Q: What does DFT-LDA give for Be5Pt (F-43m)?
A: The energy of formation is -0.49 eV/atom.

Q: What does GFN1-xTB (tight binding) give for w-BN (P63mc) (at 5 GPa)?
A: The volume is 5.8 Å³/atom.
In experiments on BN (F-43m) at ambient pressure, the volume is 5.91 Å³/atom (diffraction).